In2SeS in R3m by HSE06@PBE => calculated Eg^dir 1.013 eV
elemental silicon (Si) in #221, -1% biaxial strain in the (111) plane by PBEsol => density of states within about 0.2 eV of the Fermi energy 0.415 states/eV per atom, avg. Fermi velocity vF 13.04 10⁵ m/s, strain energy 1.371 meV per atom, average in-plane stress (tensile positive) -1.094 GPa
Mg3B5C in #38 by PBE => a-axis lattice constant 3.519 angstrom, unit-cell edge length b 3.007 angstrom, c 15.69 angstrom, theoretical density 2.780 g cm⁻³, avg. NN distance rNN 1.962 angstrom
HfTa2NbC4 in #25 by PET-OMAD-S (machine-learned potential) => Hill-averaged shear modulus GH 156.6 GPa, E_Hill 396.0 GPa, Poisson's ratio (Voigt–Reuss–Hill average) 0.264, longitudinal sound velocity vl (polycrystalline) 6.232 km/s, transverse wave speed cT in a polycrystalline solid 3.528 km/s, θD from the mean sound velocity 521.5 K
Ga2AlPSb2 in #156, +2.25% biaxial strain in the (0001) plane, other dimensions held by PET-MAD-S 1.6 (machine-learned potential) => strain energy 10.47 meV per atom, average in-plane stress (tensile positive) 2.701 GPa
reidite (zirconium orthosilicate) in #88, +2% biaxial strain in the (100) plane, other dimensions held by PBEsol (remark: without LO-TO splitting) => ω_max(Γ) 837 1/cm [experimental value: unstrained ZrSiO4 (I41/a): highest zone-centre phonon 887 cm⁻¹ (298 K, Raman)]
Hg2SbBr in #160 by LDA => volume per atom 33.7 Å^3/atom
Al4P2AsSb in #111 by PBE => hole conductivity effective mass (directional harmonic mean) 0.248 m0, Hill-averaged shear modulus GH 39.39 GPa, E_Hill 99.11 GPa, C11 105.0 GPa, C12 50.17 GPa
La3Ta2N3O4 in #119, -0.75% uniaxial strain along [110] by r2SCAN => average Poisson strain 0.256 %
Sr6Ru2ZnO12 in #12, at 6 GPa by PBE => volume per atom 13.4 Å^3/atom
Hf2ZrCN2 in Imm2, +2% biaxial strain in the (001) plane, other dimensions held by LDA => avg. NN distance rNN 2.266 angstrom, smallest first-neighbour distance of zirconium 2.297 angstrom, longest Zr bond length in the first coordination shell 2.334 angstrom
Ni4GeSi3 in #11 by PBEsol => density of states within about 0.4 eV of the Fermi energy 0.286 states/eV per atom